How well do first-principles methods describe CaMnGe (P4/nmm)?

Volume
- calculated, PBE: 20.96 Å³/atom
- calculated, r2SCAN: 21.36 Å³/atom
- calculated, r2SCAN+rVV10: 21.09 Å³/atom
- lab: 21.53 Å³/atom (diffraction)
- lab: 21.68 Å³/atom (diffraction)